A random substitutional alloy of Zr₀.₂₆₂Sn₀.₇₃₈O₂ in P4₂/mnm was studied in r2SCAN, where its V/N equals 12 Å3/atom.
Within r2SCAN, a random substitutional alloy of Ti₀.₂₆₂Ge₀.₇₃₈O₂ in P4₂/mnm is found to have a V/N of 10 Å3/atom.
Within r2SCAN+rVV10, a random substitutional alloy of W₀.₂₅Ta₀.₇₅Se₂ in P6₃/mmc is found to have a V/N of 22 Å3/atom.
Within r2SCAN, TiRuP in P-62m is found to have a V/N of 14 Å3/atom.
Within r2SCAN+rVV10, a random substitutional alloy of Zr₀.₆₂₉Hf₀.₃₇₁S₂ in P3̄m1 is found to have a V/N of 23 Å3/atom.
Nb5S2 in I4/mmm was studied in r2SCAN+rVV10, where its V/N equals 17 Å3/atom.
triclinic MgS₂O₇ in P1̄ was studied in r2SCAN, where its V/N equals 14 Å3/atom.
alpha-GaTe was studied in r2SCAN+rVV10, where its V/N equals 30 Å3/atom. As measured, it has a volume of 29.94 Å³/atom (diffraction).